{"compound": "ordered AlSb₀.₆As₀.₄", "space_group": "I4̄m2", "method": "DFT-PBEsol", "density ρ [g/cm3]": 4.049, "avg. NN distance r_NN [Å]": 2.563, "cell length a [Å]": 4.229, "unit-cell parameter c [Å]": 29.81, "mean distance d_avg of the 4 nearest atoms from the Sb site [Å]": 2.641}
{"compound": "NaNbO₃", "space_group": "Amm2", "method": "DFT-PBEsol", "density ρ [g/cm3]": 4.407, "avg. NN distance r_NN [Å]": 2.016, "cell length a [Å]": 3.912, "cell parameter along the b axis [Å]": 5.594, "unit-cell parameter c [Å]": 5.644, "mean distance d_avg of the 12 nearest atoms from the Na site [Å]": 2.806, "experiment": "NaNbO3 (natroniobite): density = 4.4 g/cm³ (natural mineral)"}
{"compound": "Zn₅HgSe₆", "space_group": "P3m1", "method": "DFT (LDA)", "density ρ [g/cm3]": 6.177, "avg. NN distance r_NN [Å]": 2.419, "cell length a [Å]": 3.978, "unit-cell parameter c [Å]": 19.65, "mean distance d_avg of the 4 nearest atoms from the Se site [Å]": 2.445}
{"compound": "Zr₂WC₃", "space_group": "I4/mmm", "method": "DFT-PBE", "density ρ [g/cm3]": 9.290, "avg. NN distance r_NN [Å]": 2.225, "cell length a [Å]": 3.243, "unit-cell parameter c [Å]": 13.68, "mean distance d_avg of the 6 nearest atoms from the Zr site [Å]": 2.303}
{"compound": "PSbO₄", "space_group": "Cmmm", "method": "DFT-PBEsol", "density ρ [g/cm3]": 5.545, "avg. NN distance r_NN [Å]": 1.798, "cell length a [Å]": 6.801, "cell parameter along the b axis [Å]": 6.857, "unit-cell parameter c [Å]": 2.784, "mean distance d_avg of the 6 nearest atoms from the Sb site [Å]": 2.261, "experiment": "PSbO4 (P21/m): density = 4.45 g/cm³ (X-ray density)"}
{"compound": "Lu2VCrO6", "space_group": "P4/mmm", "method": "DFT-PBE", "density ρ [g/cm3]": 8.309, "avg. NN distance r_NN [Å]": 2.043, "cell length a [Å]": 3.780, "unit-cell parameter c [Å]": 7.678, "mean distance d_avg of the 12 nearest atoms from the Lu site [Å]": 2.687}
{"compound": "TaN", "space_group": "P6₃/mmc", "method": "DFT-PBEsol", "density ρ [g/cm3]": 15.28, "avg. NN distance r_NN [Å]": 2.220, "cell length a [Å]": 2.889, "unit-cell parameter c [Å]": 5.860, "mean distance d_avg of the 6 nearest atoms from the Ta site [Å]": 2.220, "experiment": "a = 3.048, c = 4.918 Å (diffraction); TaN (phase not stated): density = 13.8 g/cm³ (given as specific gravity)"}
{"compound": "CdSn₂GeO₄", "space_group": "Cm", "method": "rev-vdW-DF2", "density ρ [g/cm3]": 6.339, "avg. NN distance r_NN [Å]": 2.106, "cell length a [Å]": 4.907, "cell parameter along the b axis [Å]": 4.651, "unit-cell parameter c [Å]": 11.31, "β angle of the conventional unit cell [deg]": 99.22}
{"compound": "Os3NiSb3As5", "space_group": "Pm", "method": "DFT-PBE", "density ρ [g/cm3]": 9.959, "avg. NN distance r_NN [Å]": 2.514, "cell length a [Å]": 5.620, "cell parameter along the b axis [Å]": 3.171, "unit-cell parameter c [Å]": 12.81, "β angle of the conventional unit cell [deg]": 90.77}
{"compound": "Cs2CuAlCl6", "space_group": "Fm-3m", "method": "DFT-PBE", "density ρ [g/cm3]": 3.666, "avg. NN distance r_NN [Å]": 2.655, "cell length a [Å]": 10.10, "mean distance d_avg of the 2 nearest atoms from the Cl site [Å]": 2.526}
{"compound": "LiGaTe₂", "space_group": "R3m", "method": "DFT-PBE", "density ρ [g/cm3]": 4.498, "avg. NN distance r_NN [Å]": 2.625, "cell length a [Å]": 4.411, "unit-cell parameter c [Å]": 21.82, "mean distance d_avg of the 4 nearest atoms from the Ga site [Å]": 2.733}
{"compound": "GeTiCSn", "space_group": "P3m1", "method": "DFT-PBEsol", "density ρ [g/cm3]": 5.742, "avg. NN distance r_NN [Å]": 2.180, "cell length a [Å]": 3.375, "unit-cell parameter c [Å]": 7.366, "mean radius of the first coordination shell around the titanium site [Å]": 1.958}
{"compound": "ordered In₀.₅Al₀.₅P₀.₇₅As₀.₂₅", "space_group": "Pmm2", "method": "DFT-PBEsol", "density ρ [g/cm3]": 4.010, "avg. NN distance r_NN [Å]": 2.431, "cell length a [Å]": 4.036, "cell parameter along the b axis [Å]": 8.101, "unit-cell parameter c [Å]": 5.718, "mean distance d_avg of the 4 nearest atoms from the Al site [Å]": 2.407}
{"compound": "Be2Zn3Se2Te3", "space_group": "R3m", "method": "DFT-PBE", "density ρ [g/cm3]": 5.124, "avg. NN distance r_NN [Å]": 2.430, "cell length a [Å]": 4.105, "unit-cell parameter c [Å]": 50.29, "mean distance d_avg of the 4 nearest atoms from the Be site [Å]": 2.415}
{"compound": "Pd₂PtNiSi₄", "space_group": "Pm", "method": "DFT-r2SCAN", "density ρ [g/cm3]": 8.470, "avg. NN distance r_NN [Å]": 2.376, "cell length a [Å]": 5.465, "cell parameter along the b axis [Å]": 3.471, "unit-cell parameter c [Å]": 5.984, "β angle of the conventional unit cell [deg]": 90.15}
{"compound": "FePd", "space_group": "R-3m", "system": "spins alternating (10-11) planes", "method": "DFT-PBEsol", "density ρ [g/cm3]": 10.25, "avg. NN distance r_NN [Å]": 2.618}
{"compound": "Sn2SbBr", "space_group": "P-6m2", "method": "DFT-PBEsol", "density ρ [g/cm3]": 5.920, "avg. NN distance r_NN [Å]": 3.097, "cell length a [Å]": 4.259, "unit-cell parameter c [Å]": 7.839, "mean distance d_avg of the 6 nearest atoms from the Br site [Å]": 3.247}
{"compound": "In4GaP5", "space_group": "R3m", "method": "DFT-PBE", "density ρ [g/cm3]": 4.481, "avg. NN distance r_NN [Å]": 2.518, "cell length a [Å]": 4.152, "unit-cell parameter c [Å]": 50.92, "mean distance d_avg of the 4 nearest atoms from the P site [Å]": 2.545}
{"compound": "Al2Te3", "space_group": "P-3m1", "method": "PBE+D3(BJ)", "density ρ [g/cm3]": 5.451, "avg. NN distance r_NN [Å]": 2.741, "cell length a [Å]": 3.980, "unit-cell parameter c [Å]": 9.699, "mean radius of the first coordination shell around the tellurium site [Å]": 2.821, "experiment": "Al2Te3 (phase not stated): density = 4.5 g/cm³ (300 K)"}
{"compound": "BiSb₅S₆", "space_group": "P3m1", "method": "PBE+D3(BJ)", "density ρ [g/cm3]": 5.619, "avg. NN distance r_NN [Å]": 2.755, "cell length a [Å]": 3.993, "unit-cell parameter c [Å]": 21.62, "mean radius of the first coordination shell around the sulfur site [Å]": 2.902}
{"compound": "LuYCo₄", "space_group": "F4̄3m", "system": "-1% uniaxial deformation along [110]", "method": "DFT-PBE", "density ρ [g/cm3]": 9.236, "avg. NN distance r_NN [Å]": 2.640, "minimum distance from Y to its nearest neighbors [Å]": 2.931, "first-shell Y bond distance (max.) [Å]": 3.085, "average lateral strain [%]": 0.393}
{"compound": "Ca₂TiNbSe₆", "space_group": "P3̄m1", "method": "DFT-PBEsol", "density ρ [g/cm3]": 4.942, "avg. NN distance r_NN [Å]": 2.670, "cell length a [Å]": 6.830, "unit-cell parameter c [Å]": 5.778, "mean distance d_avg of the 12 nearest atoms from the Ca site [Å]": 3.427}
{"compound": "Zr₃P₂S₃", "space_group": "P6̄2m", "method": "DFT-PBEsol", "density ρ [g/cm3]": 4.670, "avg. NN distance r_NN [Å]": 2.556, "cell length a [Å]": 7.069, "unit-cell parameter c [Å]": 3.548, "mean distance d_avg of the 7 nearest atoms from the Zr site [Å]": 2.660}
{"compound": "ordered GeZr₀.₅Hf₀.₅O₃", "space_group": "P4/mmm", "method": "DFT-r2SCAN", "density ρ [g/cm3]": 6.214, "avg. NN distance r_NN [Å]": 2.204, "cell length a [Å]": 4.087, "unit-cell parameter c [Å]": 8.176, "mean distance d_avg of the 6 nearest atoms from the Hf site [Å]": 2.038}